First-principles data

HISS predicts that the (001) facet of LaIrGe2 (lanthanum iridium germanide) in No. 63 (thickness t = 8.7 Å) has a calculated energy gap of 0.0 eV.
HSEsol predicts that K at the Ba position in ordered Ba0.5Sr0.5Ge in No. 26 (substitution level 1/8) has an electronic DOS in a window of about ±0.4 eV centered on the Fermi energy of 0.249 states/eV per atom.
r2SCAN predicts that Pd at the Cu position in intermetallic Au5Cu2InSn8 in No. 2 (substitution level 1/4) has a unit cell dimension a of 4.346 Å, a cell parameter along the b axis of 7.604 Å, a lattice constant c of 11.76 Å, an average of the 8 shortest interatomic distances from the doping site of 2.771 Å and a relative change in volume per atom of 0.355 %.
HSE06 gives the (100) facet of Ca2CuO3 (calcium copper oxide) in No. 71 (thickness t = 8.1 Å) (remark: doubtful: it includes the strain energy of another functional's geometry) a surface energy of 1.6 J m⁻².
r2SCAN gives the (100) facet of intermetallic SrZn3 in No. 12 (thickness t = 15.2 Å) a mean nearest-neighbour (NN) spacing of 2.724 Å, a distance between the top and bottom atomic planes of the slab of 14.16 Å and a minimum nearest-neighbour distance of 2.428 Å.
r2SCAN+D3(BJ) gives HfZrTiTe6 (hafnium zirconium titanium telluride) in No. 8 an average nearest-neighbor distance around Te (CN = 3) of 2.850 Å.
r2SCAN predicts that a neutral missing P atom (site 3 of 3) in Ga2Al2P3As in No. 6 (32-atom supercell) has a mean outward displacement of first-shell atoms from the defect site of -0.185 Å and a max. displacement of host atoms of 0.331 Å.
HSEsol predicts that a (110) thin film of intermetallic ThAu2In (ca. 12 Å thick) has a calculated energy gap of 0.0 eV.
optB88-vdW gives the (001) facet of Rb2MoO2S2 in No. 15 (thickness t = 12.7 Å) (remark: doubtful: it includes the strain energy of another functional's geometry) a surface energy of 0.3 J m⁻².
PBEsol gives intermetallic Pd3Ni2 in No. 15 a unit cell dimension a of 4.601 Å, a cell parameter along the b axis of 13.14 Å and a lattice constant c of 4.603 Å.
r2SCAN predicts that Te at the S position (site 1 of 7) in Hf3ZrS7Se in No. 156 (substitution level 1/28) (remark: doubtful: it includes the strain energy of another functional's geometry) has a substitution energy of 1.3 eV.
r2SCAN gives the (010) facet of Cd3HgSeTe3 in No. 8 (thickness t = 9.1 Å) a surface energy of 0.2 J m⁻².
MACE-MPA-0 (machine-learned potential) predicts that In at the Sn position in intermetallic URuSn in No. 157 (substitution level 1/9) has a substitution energy of 0.6 eV.
HSE06 predicts that Cd2SPo in I-42d has a calculated lowest direct band-gap energy E_dir of 0.757 eV.
vdW-DF-C09 predicts that the (10-10) facet of intermetallic ScZr3Ru4 in No. 166 (thickness t = 5.3 Å) (remark: doubtful: it includes the strain energy of another functional's geometry) has a surface energy of 2.8 J m⁻².
HSE06+D3 predicts that a sheet of Hf2SSe3 in Pmn21 (2 layers) has a mean nearest-neighbour (NN) spacing of 2.597 Å, a thickness t measured between outermost atomic centres of 9.568 Å and an average layer spacing d_avg of 6.411 Å.
When Ni2SiO4 (Pnma) is measured, the ordered moment is 2.08 μB (for Ni, the larger of two sites' moments, at 2 K, by neutron diffraction, on a powder). HISS predicts that Ni2SiO4 spinel has a calculated maximum gap around the Fermi energy of 5.877 eV, a calculated occupied-unoccupied gap of 5.877 eV and a highest spin magnetic moment among all atomic sites of 1.765 μ_B.
r2SCAN+SOC gives W at the Zr position (14-fold site) in Zr5Si3 (zirconium silicide) in No. 69 (substitution level 1/20) an electronic DOS in a window of about ±0.4 eV centered on the Fermi energy of 0.850 states/eV per atom.
mBEEF predicts that Cs2RbInI4 in P2/m has a calculated maximum gap around the Fermi energy of 3.522 eV and a calculated occupied-unoccupied gap of 3.522 eV.
r2SCAN gives the (001) facet of Ti2Ge (titanium germanide) in No. 139 (thickness t = 14.3 Å) an electron work function of 3.6 eV.
PBEsol predicts that a neutral Se-on-Cd antisite defect (site 3 of 4) in Cd4ZnS4Se in No. 8 (30-atom host supercell, chemical potentials taken from the elemental phases) has a defect formation enthalpy ΔH_f of 2.8 eV.
rMS-RPBEl predicts that the (001) facet of MgRh4Se8 (magnesium rhodium selenide) in No. 216 (thickness t = 15.6 Å) has an electron work function of 5.3 eV.
r2SCAN+rVV10 gives the (11-20) facet of intermetallic CoCu5Al in No. 160 (thickness t = 6.4 Å) an electron work function of 4.4 eV.
HSE06 predicts that ZrTaAlC (zirconium tantalum aluminum carbide) in No. 44 (remark: doubtful: it includes the strain energy of another functional's geometry) has an enthalpy of mixing ΔH_mix from the P63/mmc end members Ta2AlC and Zr2AlC of -10.94 meV atom⁻¹.
r2SCAN-L gives Mg2Hf3TiO10 in Cm (remark: doubtful: it includes the strain energy of another functional's geometry) a ΔH_f of -3.4 eV/atom.
In experiments on Sn3O4 (P21/c), the band gap is 2.46 eV (powder, nanostructure, UV-vis diffuse reflectance). HSE06 gives Se at the Sn position (6-fold site) in Sn3O4 (tin oxide) in No. 14 (substitution level 1/12) a calculated maximum gap around the Fermi energy of 1.962 eV and a calculated occupied-unoccupied gap of 1.962 eV.
r2SCAN predicts that Te at the Se position in YTlSSe in No. 186 (substitution level 1/8) has a substitution energy of 0.9 eV.
HSE06 gives a neutral missing W atom (site 6 of 6) in intermetallic ZrTaW14 in No. 65 (32-atom supercell) an electronic DOS in a window of about ±0.4 eV centered on the Fermi energy of 0.400 states/eV per atom.
r2SCAN gives the (110) facet of intermetallic Sr3Au2Sn in No. 123 (thickness t = 5.4 Å) a surface energy of 0.6 J m⁻².
r2SCAN gives Ni at the Co position (6-fold site) in intermetallic YCo4Al in No. 187 (substitution level 1/24) a unit cell dimension a of 5.030 Å, a lattice constant c of 3.903 Å, an average of the 6 shortest interatomic distances from the doping site of 2.431 Å and a relative change in volume per atom of -0.076 %.
PBEsol predicts that BeCdPb2As4 (beryllium cadmium lead arsenide) in No. 5 has an atomic volume of 26 A^3/atom.
r2SCAN predicts that intermetallic Mg2Y2Ag3Au in No. 107 has an electronic DOS in a window of about ±0.4 eV centered on the Fermi energy of 0.520 states/eV per atom, a VRH shear modulus G of 28.77 GPa, an E_VRH of 75.97 GPa, an enthalpy of mixing ΔH_mix from the P4/mmm end members MgYAu2 and MgYAg2 of -7.122 meV atom⁻¹, a polycrystalline Poisson's ratio ν (Hill average) of 0.320 and a polycrystalline longitudinal elastic wave velocity v_l of 3.830 km/s.